{"compound": "Pb8Sn7TaTe16", "space_group": "Cm, No. 8", "method": "r2SCAN+rVV10", "volume per atom [Å³/atom]": 32.8}
{"compound": "K4ZnAs2", "space_group": "R-3m, No. 166", "experimental value": "volume 36.67 Å³/atom (293 K, diffraction)", "method": "r2SCAN+rVV10", "volume per atom [Å³/atom]": 35.6}
{"compound": "Y3U2O10", "space_group": "C2/m, No. 12", "method": "r2SCAN+U", "volume per atom [Å³/atom]": 12.6}
{"compound": "Ti4OsBi2", "space_group": "I4/mcm, No. 140", "method": "GGA-PBEsol", "volume per atom [Å³/atom]": 19.7}
{"compound": "Li2Mg", "space_group": "C2/m, No. 12", "method": "r2SCAN+rVV10", "volume per atom [Å³/atom]": 20.5}
{"compound": "AlV3O9", "space_group": "C2/c, No. 15", "method": "r²SCAN", "volume per atom [Å³/atom]": 14.5}
{"compound": "Zr3CTe", "space_group": "Pnma, No. 62", "method": "r2SCAN+rVV10", "volume per atom [Å³/atom]": 18.6}
{"compound": "BaSn2Bi", "space_group": "Cm", "method": "r2SCAN+rVV10", "volume per atom [Å³/atom]": 32.4}
{"compound": "Na2OsO5", "space_group": "C2/c, No. 15", "system": "spin-paired calculation", "method": "r²SCAN", "volume per atom [Å³/atom]": 14.5}
{"compound": "Ag2GeTeS2", "space_group": "Cc", "method": "r2SCAN+rVV10", "volume per atom [Å³/atom]": 24.5}
{"compound": "Zr3Co8Cu", "space_group": "R-3m, No. 166", "method": "r²SCAN", "volume per atom [Å³/atom]": 13.4}
{"compound": "1T-NiTe2", "space_group": "P-3m1, No. 164", "experimental value": "volume 22.94 Å³/atom (diffraction)", "method": "rev-vdW-DF2", "volume per atom [Å³/atom]": 22.7}
{"compound": "Eu2AuPb", "space_group": "P4/mmm, No. 123", "method": "r²SCAN", "volume per atom [Å³/atom]": 28.6}
{"compound": "Hf3PbN", "space_group": "Pm-3m, No. 221", "method": "r²SCAN", "volume per atom [Å³/atom]": 18.1}
{"compound": "HeTi36", "space_group": "P-6m2", "system": "no spin", "method": "r²SCAN", "volume per atom [Å³/atom]": 17.0}
{"compound": "TaMoC", "space_group": "C2/m, No. 12", "method": "LDA", "volume per atom [Å³/atom]": 12.7}